Calculated properties

MACE-MPA-0 (machine-learned potential) predicts that Cd2GeSiAs4 in I-42m has an average volume per atom of 25.8 A^3/atom.
GFN1-xTB (tight binding) predicts that rhombohedral titanium nitride Ti3N in No. 167 has an average volume per atom of 13.7 A^3/atom.
r2SCAN+D3(BJ) gives CuAgB2O4 in C2 an average volume per atom of 11.2 A^3/atom.
DFT-r2SCAN predicts that orthorhombic In5N2P2As in No. 44 has an average volume per atom of 21.5 A^3/atom.
DFT (LDA) predicts that tetragonal intermetallic BaPt2Zn2 in No. 139 (at a pressure of 3 GPa) has an average volume per atom of 19.1 A^3/atom.
DFT-HSE06 predicts that monoclinic niobium vanadium boride NbVB8 in No. 12 has an average volume per atom of 8.4 A^3/atom.
PET-MAD-S 1.6 (machine-learned potential) predicts that orthorhombic ordered Mg0.2Zn0.8Se0.8Te0.2 in No. 44 has an average volume per atom of 24.5 A^3/atom.
DFT-r2SCAN gives Na2ZnSnSTe3 in Cm an average volume per atom of 32.8 A^3/atom.
DFT-r2SCAN gives orthorhombic zinc cadmium selenide Zn2CdSe3 in No. 36 an average volume per atom of 24.6 A^3/atom.
DFT-PBEsol predicts that trigonal PbSWO6 in No. 143 has an average volume per atom of 14.6 A^3/atom.
MACE-MPA-0 (machine-learned potential) gives cubic calcium indium oxide Ca3InO in No. 221 an average volume per atom of 23.7 A^3/atom.
DFT-PBEsol predicts that trigonal mercury zinc selenide Hg2ZnSe3 in No. 156 has an average volume per atom of 26.6 A^3/atom.
DFT-PBEsol gives Cd6SeTe5 in Pmm2 an average volume per atom of 33.1 A^3/atom.
DFT (LDA) gives monoclinic P2Se in No. 11 (biaxially strained by +1.5% in the (001) plane) an average volume per atom of 20.1 A^3/atom.
DFT-HSE06 predicts that hexagonal manganese germanide Mn2Ge in No. 194 (biaxially strained by -1% in the (0001) plane) (remark: doubtful) has an average volume per atom of 16.3 A^3/atom.
PET-OMat-S (machine-learned potential) gives orthorhombic barium aluminum germanide BaAl2Ge2 in No. 69 (remark: doubtful: it relaxed to a cell whose proportions differ from the given one's by over 8%) an average volume per atom of 24.2 A^3/atom. Measurements on BaAl2Ge2 (I4/mmm) find a volume of 23.56 Å³/atom (diffraction).